Q: What does PBE give for the (110) surface of TiSnS4 (Imma) (10.2 Å film)?
A: The ionisation energy is 6.27 eV.

Q: What does PBEsol give for a (10-10)-oriented surface of wurtzite aluminium arsenide (P6_3mc) (10.4 Å thick)?
A: The ionisation energy is 5.38 eV.
Experimentally, AlAs (F-43m) has an ionisation energy of 6 eV.

Task: estimate the PBE+D3 result for a 2D slab of orthorhombic diantimony triselenide (Pnma) (2-layer stack).
Answer: ionisation energy 4.96 eV
Experimentally, Sb2Se3 (orthorhombic, Pbnm setting, Pnma) has an ionisation energy of 5.13 eV ((100) face, XPS valence band edge and secondary electron cut-off).

Q: What does r2SCAN give for a (010)-oriented surface of orthorhombic ScAlN2 (Pmmn) (6.5 Å thick)?
A: The ionisation energy is 4.11 eV.

Task: estimate the PBEsol result for the (11-20) surface of Sn2CGe (R3m) (5.9 Å film).
Answer: ionisation energy 4.39 eV

Q: What does HSE06@PBE give for a (010)-oriented surface of orthorhombic Cd2ZnS2Se (Imm2) (4.1 Å thick)?
A: The ionisation energy is 6.20 eV.

Task: estimate the vdW-DF result for a (001)-oriented surface of rutile titanium(IV) oxide (7.4 Å thick).
Answer: ionisation energy 5.54 eV
Experimentally, it has an ionisation energy of 7.36 eV (single crystal, (001) face, photoelectron spectroscopy).

Task: estimate the PBEsol result for the (100) surface of Mg4ZnO5 (C2/m) (4.3 Å film).
Answer: ionisation energy 4.39 eV

Task: estimate the PBE result for a sheet of PtS2 (P-3m1) (1 layer).
Answer: ionisation energy 6.16 eV

Task: estimate the HSE06 result for the (110) surface of zinc-blende BP (F-43m) (9.6 Å film).
Answer: ionisation energy 6.07 eV

Q: What does PBE give for a (110)-oriented surface of cubic lanthanum oxide fluoride (F-43m) (4.1 Å thick)?
A: The ionisation energy is 5.32 eV.

Q: What does vdW-DF-cx give for a (010)-oriented surface of monoclinic In3GaSb4 (Cm) (11.5 Å thick)?
A: The ionisation energy is 4.47 eV.

Task: estimate the PBEsol result for the (010) surface of GeSi2N4 (P21/m) (7.5 Å film).
Answer: ionisation energy 5.86 eV

Q: What does PBE+D3(BJ) give for a 2D slab of monoclinic HfZrS4 (C2/m) (4-layer stack)?
A: The ionisation energy is 6.30 eV.

Q: What does HSEsol give for a 2D slab of HfSSe?
A: The ionisation energy is 6.26 eV.

Q: What does vdW-DF-cx give for a (11-20)-oriented surface of trigonal Ga3P2As (P3m1) (7.9 Å thick)?
A: The ionisation energy is 5.14 eV.

Task: estimate the r2SCAN result for a sheet of γ-GaSe (R3m) (3 layers) (remark: doubtful).
Answer: ionisation energy 5.55 eV
As measured, GaSe (P-6m2) has an ionisation energy of 5.4 eV (ultraviolet photoemission in ultrahigh vacuum).

Q: What does PW91 give for a (10-10)-oriented surface of hexagonal AgRhO2 (P6_3/mmc) (7.9 Å thick)?
A: The ionisation energy is 4.69 eV.

Task: estimate the PBE+D3(BJ) result for a sheet of Bi2Sb4Te9 (Cm) (2 layers) (remark: doubtful).
Answer: ionisation energy 4.79 eV

Q: What does PBEsol give for a (11-20)-oriented surface of CuPt-ordered In2PAs (6.3 Å thick)?
A: The ionisation energy is 5.05 eV.

Q: What does PBEsol+D3(BJ) give for a (0001)-oriented surface of 4H diamond (carbon) (P6_3/mmc) (H-passivated thin film, t = 8.3 Å)?
A: The ionisation energy is 3.42 eV.

Task: estimate the MS2 result for a (10-10)-oriented surface of wurtzite boron nitride (11.0 Å thick).
Answer: ionisation energy 6.55 eV

Q: What does PBE+D3(BJ) give for the (010) surface of GeSiN2O (Cm) (4.5 Å film)?
A: The ionisation energy is 6.20 eV.

Q: What does r2SCAN+rVV10 give for a sheet of PbF4 (I4/mmm) (2 layers)?
A: The ionisation energy is 11.21 eV.

Task: estimate the HSE03 result for a (111)-oriented surface of cubic red copper oxide (Pn-3m) (12.5 Å thick).
Answer: ionisation energy 5.55 eV
In experiments on it, the ionisation energy is 5.62 eV (cuprite, simple cubic, (111) face, 300 K, photoemission with 6 eV laser light).

Task: estimate the HSE06 result for a (11-20)-oriented surface of rhombohedral CdHgSSe (R3m) (6.5 Å thick).
Answer: ionisation energy 6.17 eV

Q: What does PBEsol give for a (100)-oriented surface of monoclinic MgHg2Zn3O6 (C2) (15.2 Å thick)?
A: The ionisation energy is 5.83 eV.

Task: estimate the LDA result for a (11-20)-oriented surface of hexagonal RbLiO (P6_3/mmc) (6.8 Å thick).
Answer: ionisation energy 2.28 eV

Q: What does PBE give for the (11-20) surface of HgMgSeTe (R3m) (13.5 Å film)?
A: The ionisation energy is 5.27 eV.

Q: What does HSE06 give for a neutral Te vacancy in a sheet of GeCrTe3 (30-atom cell) (remark: doubtful)?
A: The ionisation energy is 5.53 eV.

Task: estimate the r2SCAN result for a (110)-oriented surface of tetragonal Pb2SeTe (P4mm) (12.7 Å thick).
Answer: ionisation energy 4.69 eV

Task: estimate the PBEsol result for a (100)-oriented surface of orthorhombic SnGeO4 (Cmmm) (9.7 Å thick).
Answer: ionisation energy 7.77 eV